At the HSE level, Ti3Ru2Ga (P4/mmm, no. 123) (in the Ti3Fe2Ga lattice) shows a lowest q = 0 optical phonon frequency ν_opt (minus sign if imaginary) of 129.8 cm-1. According to r2SCAN+rVV10, Sn2S2SeTe (P3m1, no. 156) has a density of electronic states g(E) within roughly 0.2 eV on either side of the Fermi level of 0.189 states/eV per atom. At the AM05 level, NaGeAs (P6_3mc, no. 186) shows an E_form of -0.25 eV/atom. According to GGA-PBEsol, Ba4CaBi2O2 (P4/mmm, no. 123) has an E_form of -1.75 eV/atom. According to r²SCAN, perovskite KTaO3 (+1.5% axial strain in the [110] direction) has a lowest q = 0 optical phonon frequency ν_opt (minus sign if imaginary) of -79.80 cm-1. At the r2SCAN+rVV10+SOC level, LaLuY2O6 (Pm) (+0.5% uniaxial strain along [100]) shows a computed minimum direct band gap of 4.449 eV. According to PBEsol+D3, Pb3C2Ge (Imm2) has a density of electronic states g(E) within roughly 0.2 eV on either side of the Fermi level of 0.173 states/eV per atom. At the PBEsol+D3(BJ) level, NaCdP (P6_3/mmc, no. 194) (remark: doubtful: it relaxed to a cell whose proportions differ from the given one's by over 8%) shows a directional harmonic mean hole mass ⟨1/mh*⟩⁻¹ of 0.111 mₑ, a G_Hill of 25.20 GPa, a Hill Young's modulus EH of 63.02 GPa, a c11 of 135.3 GPa and a c12 of 64.32 GPa. According to DFT-LDA, La2ScAlO6 (R-3, no. 148) (remark: doubtful: it includes the strain energy of another functional's geometry) has an E_form of -3.74 eV/atom. According to rVV10, WOBr3 (C2/m, no. 12) (+2% axial strain in the [100] direction) has a mean atomic volume of 25.6 Å^3/atom. At the PET-OMat-S (machine-learned potential) level, NiCuAg3 (Cm, no. 8) shows a mean atomic volume of 15.1 Å^3/atom. At the GGA-PBEsol level, AuSnAs (C2) shows a mean atomic volume of 24.1 Å^3/atom. According to BLYP, AgPt5 (C2/m, no. 12) has a mean atomic volume of 17.0 Å^3/atom. According to GGA-PBEsol, BaCN2 (R-3m) (+1% biaxial strain in the (0001) plane, other dimensions held) has an E(ε) − E(0) of 1.019 meV atom⁻¹ and an average in-plane stress (σxx + σyy)/2 (tensile > 0) of 1.044 GPa. According to GGA-PBEsol, A15 V3Sn (uniaxial strain ∥ [110]: -1.5%, transverse dimensions constant) (remark: without LO-TO splitting) has a highest optical phonon frequency at Γ of 276 cm-1. According to MACE-MPA-0 (machine-learned potential), MgScZr (P4/nmm, no. 129) has a G_Hill of 28.03 GPa, a Hill Young's modulus EH of 70.50 GPa, a c11 of 107.9 GPa, a c12 of 4.13 GPa, a c13 of 38.77 GPa and a c33 of 59.41 GPa. At the HSE level, MgAs2 (I4_122, no. 98) (4 GPa) shows a computed VBM–CBM gap of 1.58 eV. At the r²SCAN level, WCo (Pmma, no. 51) ((001) plane strained biaxially by +1.5%, remaining dimensions unchanged) shows a density of electronic states g(E) within roughly 0.2 eV on either side of the Fermi level of 0.840 states/eV per atom, an avg. Fermi velocity vF of 3.848 10⁵ m/s and an average in-plane stress (σxx + σyy)/2 (tensile > 0) of 10.08 GPa. According to MS2, ZnTiGa2 (P4/mmm, no. 123) has a computed VBM–CBM gap of 0.00 eV. According to GGA-PBEsol, MgHf4InC2 (P-6m2, no. 187) has a density of electronic states g(E) within roughly 0.2 eV on either side of the Fermi level of 0.500 states/eV per atom, a G_Hill of 56.83 GPa, a Hill Young's modulus EH of 147.0 GPa, a c11 of 260.2 GPa, a c12 of 74.53 GPa and a c13 of 47.90 GPa. According to GGA-PBEsol, ceria (CeO2) (Fm-3m) has a mean atomic volume of 13.1 Å^3/atom. When it is measured, the volume is 13.20 Å³/atom (diffraction). According to DFT-LDA, TiRuAl6 (P4/mmm, no. 123) (remark: doubtful: it includes the strain energy of another functional's geometry) has an E_form of -0.36 eV/atom. According to PBE0, AcBr2I (Cmcm) (+2% uniaxial strain along [010]) has a computed VBM–CBM gap of 4.48 eV. At the HSE06+D3(BJ) level, pyrophyllite dehydroxylate (Al2Si4O11) (-0.75% axial strain in the [010] direction) shows a computed minimum direct band gap of 6.182 eV, an E(ε) − E(0) of 0.353 meV atom⁻¹ and a uniaxial stress (+ tensile, − compressive) of -1.189 GPa. At the r²SCAN level, orthorhombic BaGeO3 shows a static relative permittivity of 11.1. According to r²SCAN, zinc-blende BeTe (+0.5% axial strain in the [001] direction) has a mass density of 4.986 g/cc, a mean NN distance of 2.454 Å, a shortest Te–X distance (X in the first shell) of 2.454 Å, a maximum first-shell Te–neighbour separation r_max of 2.454 Å and an average transverse strain of -0.137 %. Experimentally, unstrained BeTe (zincblende, F-43m) has a density of 5.09 g/cm³ (calculated density). According to r²SCAN, CoAlF5 (Immm, no. 71) has a net magnetic moment μ of 0.43 μB per atom. At the r²SCAN level, La6AlInC2 (Fm-3m, no. 225) shows an E_form of -0.40 eV/atom. At the HSE level, MgHg2Zn3Te6 (P3m1, no. 156) (-2.4% axial strain in the [0001] direction) (remark: without LO-TO splitting) shows a highest optical phonon frequency at Γ of 280 cm-1. At the r²SCAN level, VWRhPd (Pmmm, no. 47) shows an incompressibility of 267 GPa. At the PET-MAD-S 1.6 (machine-learned potential) level, LuIn3C6N12 (R3, no. 146) shows a mean atomic volume of 14.3 Å^3/atom. At the r2SCAN+D3(BJ)-ATM level, Cs2Li2OIBr (I4mm, no. 107) shows an E_form of -1.61 eV/atom.